[DFT (PBEsol)] Pt5Al3 (space group Pbam), +2.4% biaxial strain in the (001) plane: electronic density of states near the Fermi level (within about 0.4 eV) = 0.268 states/eV per atom, ΔE vs. the undeformed cell = 12.25 meV per atom, mean biaxial stress (tension positive) = 5.467 GPa
[DFT (PBE)] ZnTe (space group F-43m), -0.5% biaxial strain in the (001) plane (remark: without LO-TO splitting): highest phonon wavenumber at q = 0 (without LO–TO splitting) = 169 cm^-1 [measured: unstrained ZnTe (zinc blende, F-43m): highest zone-centre phonon = 177 cm⁻¹ (single crystal, 300 K, off-resonance Raman)]